Simulation summary

1. (101)-oriented body-centered tetragonal In surface, 13.8 Å film: PBE surface energy 0.32 J/m² [experiment: In (I4/mmm): mean surface energy 0.63 J/m² (generally measured just below melting point)]
2. (010)-oriented Ta₂O₅ surface in Pmmn, 13.0 Å film: HSE06@PBE electron affinity 4.04 eV [experiment: Ta2O5 (phase not stated): electron affinity 3.3 eV]
3. CsCl-type SiRu in Pm3̄m: PBEsol (remark: doubtful) density of states within about 0.2 eV of the Fermi level 0.127 states/eV per atom
4. CdAg₂Li in Fm3̄m: PBEsol lattice constant a 6.460 Å, density 8.255 g/cm³, mean distance to the nearest neighbour 2.797 Å, shortest distance between two atoms 2.797 Å
5. orthorhombic V₂O₅ in Pmmn, two-dimensional (2D) nanosheet, 2 layers: HSEsol calculated smallest direct gap 3.633 eV [experiment: bulk V2O5 (Pmmn): smallest direct gap 2.3 eV (powder, diffuse reflectance)]
6. Ga₂InN₃ in Cmc2₁: HSE06@PBE calculated smallest direct gap 2.159 eV
7. HfZrO4 in P21: r²SCAN (remark: doubtful) hole mass (harmonic mean over directions) 2.401 m_e
8. (010)-oriented Zn₂NCl surface in Pna2₁, 3.6 Å film: MACE-MPA-0+D3(BJ) (machine-learned potential) surface energy 1.08 J/m²
9. HfSnCa₂O₆ in P4mm: PBE (remark: doubtful) hole mass (harmonic mean over directions) 1.661 m_e
10. ZnCdMgO₃ in P1, N substitutional on O (next to 1 Cd and 3 Mg), 1 in 12: HSEsol (remark: doubtful) calculated widest gap near the Fermi level 1.551 eV
11. (101̄0)-oriented NiAs-type BiNi surface, 7.1 Å film: r²SCAN work function 4.38 eV
12. Cu₂ThGe₂, film, in (100) orientation,, about 8 Å thick (on the ordered crystal's own axes), with Ag for the outermost Cu: r2SCAN+SOC work function 4.38 eV
13. 2H-WS₂ in P6₃/mmc, two-dimensional (2D) nanosheet, 3 layers: rev-vdW-DF2 mean distance to the nearest neighbour 2.417 Å, height between the outermost atoms 15.61 Å, mean spacing of the layers 6.228 Å
14. In3Al2As2Sb3 in Imm2, (100) surface, 4.4 Å film: r²SCAN (remark: doubtful: it includes the strain energy of another functional's geometry) surface energy 0.46 J/m²
15. SrF₂, film, in (111) orientation,, about 10 Å thick, with Cl for the outermost F: revPBE+D3(BJ) electron affinity 2.99 eV
16. Ga₃Mg in P6₃/mmc, neutral Mg antisite on the Ga site, 24-atom cell, Mg-rich: SCAN (remark: doubtful: it includes the strain energy of another functional's geometry) formation energy -0.47 eV
17. (112̄0)-oriented Al₂GaP₃ surface in P3m1, 7.7 Å film: revPBE (remark: doubtful: it includes the strain energy of another functional's geometry) surface energy 0.77 J/m²
18. CaAgZn in C2/m: PBEsol shortest distance between two atoms 2.566 Å
19. CuCaP in P6₃/mmc, neutral P vacancy, 24-atom cell, from the pure elements: PBEsol formation energy 3.84 eV
20. Cd₂SSe in R3̄m, neutral Se vacancy, 28-atom cell: PBE density of states within about 0.4 eV of the Fermi level 0.123 states/eV per atom
21. (100)-oriented Al₂NiTa surface in I4̄m2, 7.5 Å film: PET-OMat-S (machine-learned potential) surface energy 1.75 J/m²
22. AgScP₂S₆ in P3̄1c: r²SCAN (remark: doubtful: it includes the strain energy of another functional's geometry) formation energy -0.80 eV per atom
23. C54-TiSi₂: PBEsol (remark: doubtful: it includes the strain energy of another functional's geometry) formation energy -0.67 eV per atom [experiment: formation enthalpy -170 kJ/mol (give or take 0.029, by high-temperature calorimetry)]
24. (001)-oriented cubic SnTe surface, 16.0 Å film: PBE calculated band gap 0.32 eV [experiment: bulk SnTe (rock salt, Fm-3m): band gap 0.18 eV]
25. FeNiB2 in Pmn21, (100) surface, 9.2 Å film: PBE (remark: doubtful) work function 5.08 eV
26. FeMg₂SrH₈ in P3̄m1, Bi substitutional on Mg, 1 in 6: PBE substitution energy 3.82 eV
27. WGe₂ in I4/mmm, Sn substitutional on Ge, 1 in 18: revTPSS (remark: doubtful: it includes the strain energy of another functional's geometry) substitution energy 0.92 eV
28. MoW₃GeSi₇ in Amm2, neutral Mo antisite on the W site (next to 10 Si), 24-atom cell, from the pure elements: PBE formation energy -0.48 eV
29. GeSb₂SeTe₃, neutral Te antisite on the Se site in a sheet, 28-atom cell: PBE (remark: doubtful) electron affinity 4.01 eV
30. (100)-oriented tetragonal ZrO₂ surface, 5.3 Å film: LDA electron affinity 2.42 eV [experiment: ZrO2 (phase not stated): electron affinity 2.5 eV]
31. Al₄FeMnMo₆ in I4mm: PET-OMat-S (machine-learned potential) bulk modulus 176 GPa
32. Janus PtSSe, two-dimensional (2D) nanosheet, 1 layer: PBE (remark: doubtful) ionization potential 5.61 eV